Crystal  Symmetry  Case  Functional  Remark  Result  measured
Ga5AlN6  P3m1  -3.6% biaxial strain in the (10-10) plane, other dimensions held  PBEsol  -  theoretical energy gap 2.33 eV  -
SnGe  Imm2  -  PBE  -  longest center-to-vertex distance in the Sn coordination polyhedron 2.866 Å  -
Ni2CuInBi  P3m1  -  SevenNet-0 (machine-learned potential)  -  modulus of rigidity (Hill average) 15.66 GPa; VRH Young's modulus 43.87 GPa; elastic modulus C11 119.9 GPa; elastic modulus C12 84.09 GPa; elastic modulus C13 63.11 GPa; elastic modulus C33 66.49 GPa  -
Cd2As2O7  Fd-3m  -  PBEsol  -  N(E) within ~0.4 eV of EF 0.085 states/eV per atom  -
chalcopyrite AgInTe2  -  -  PBE  -  volume per atom 35.0 Å³ per atom  volume 33.02 Å³/atom (diffraction)
Ca2HfVO6  P4/mmm  -  PBEsol  doubtful  maximum spin magnetic moment on a single atom 0.501 Bohr magnetons  -
KCuTiN2  P-4m2  +1% biaxial strain in the (001) plane  PBEsol  -  theoretical smallest valence-to-conduction band gap at the same k-point 1.199 eV  -
Pb3ZrTi2O9  Cmmm  -  PBEsol  -  lowest zone-center optical phonon frequency (negative if imaginary) -184.6 1/cm  -
Ga2AlP3  I-4m2  +1.5% biaxial strain in the (001) plane, other dimensions held  MACE-MPA-0 (machine-learned potential)  -  E(ε) − E(0) 5.458 meV/atom; mean in-plane stress σ∥ (positive = tensile) 2.724 GPa  -
InSbSe3  -  2D form  LDA  -  theoretical energy gap 0.68 eV  -
MgZn2O3  Imm2  at 15 GPa  PBE  -  theoretical smallest valence-to-conduction band gap at the same k-point 1.649 eV  MgZn2O3 (alloy, P63mc): band gap 3.99 eV (film, optical transmission)
LuAgNi6O8  R-3  -  r2SCAN  -  net magnetic moment μ 0.01 μB per atom  -
InAlPSb  R3m  -  PBE0  -  theoretical smallest valence-to-conduction band gap at the same k-point 1.237 eV  -
KScHf2O6  Amm2  -  PBEsol  doubtful  CBM effective mass 2.01 mₑ  -
ScYN2  R-3m  -  r2SCAN  -  crystal density 5.150 g cm⁻³; avg. NN distance rNN 2.343 Å; unit-cell parameter a 3.330 Å; lattice constant c 32.61 Å; mean Y-site bond distance (CN = 6) 2.400 Å  -
Co2Ni2GeSi3  Pm  -3% biaxial strain in the (100) plane  PBEsol  -  volume per atom 11.6 Å³ per atom  -
β-brass (CuZn)  Pm-3m  -  optB86b-vdW  -  volume per atom 12.7 Å³ per atom  volume 12.77 Å³/atom (diffraction)
Ca2LaCP  P4mm  at 2 GPa  PBEsol  -  N(E) within ~0.2 eV of EF 0.141 states/eV per atom  -
MgLu2O4  I4/mmm  at 3 GPa  HSE06@PBE  -  theoretical smallest valence-to-conduction band gap at the same k-point 5.495 eV  -
MgFeO2  R-3m  -  LDA+U  -  maximum spin magnetic moment on a single atom 3.587 Bohr magnetons  -
CaSn3Se2S2  P4/mmm  +1% biaxial strain in the (001) plane  r2SCAN  -  E(ε) − E(0) 2.258 meV/atom; mean in-plane stress σ∥ (positive = tensile) 1.364 GPa  -
SnSiO4  Cmmm  -  LDA+U  -  volume per atom 9.7 Å³ per atom  -
MoWS4  P-6m2  -  PBE  doubtful: it includes the strain energy of another functional's geometry  formation energy per atom -0.87 eV/atom  -
TaSi7C8  R3m  -  SevenNet-0 (machine-learned potential)  -  formation energy per atom -0.24 eV/atom  -
GaAs  -  +4.5% uniaxial strain along [110], other dimensions held  MACE-MPA-0 (machine-learned potential)  -  E(ε) − E(0) 15.37 meV/atom; uniaxial stress (tension positive) 4.331 GPa  -
SnSi6C5Ge2  R3m  -  GFN1-xTB (tight binding)  -  volume per atom 14.8 Å³ per atom  -
rutile MoO2  -  +3.6% uniaxial strain along [001]  CHGNet 0.3.0 (machine-learned potential)  -  volume per atom 12.3 Å³ per atom  unstrained MoO2 (P42/mnm): volume 11.02 Å³/atom (diffraction)
chalcopyrite CuInSe2  I-42d  +1.5% shear strain between [100] and [001]  r2SCAN  -  E(ε) − E(0) 0.569 meV/atom; tangential stress 0.495 GPa  -
HfTiNbN3  I4mm  +3% biaxial strain in the (110) plane, other dimensions held  PBEsol  doubtful  E(ε) − E(0) 37.59 meV/atom  -
Li2NiHfS4  P2/m  -  PET-OMat-S (machine-learned potential)  -  lowest zone-center optical phonon frequency (negative if imaginary) -81.10 1/cm  -
RuCoNiSi6  Imm2  at 4 GPa  MS2  -  N(E) within ~0.2 eV of EF 0.308 states/eV per atom  -
MnFeAl2  P4/mmm  -1.5% uniaxial strain along [100]  PBE  -  net magnetic moment μ 0.62 μB per atom  unstrained MnFeAl2 (alloy, Pm-3m): saturation moment per atom 0.44 μB (2 K, SQUID)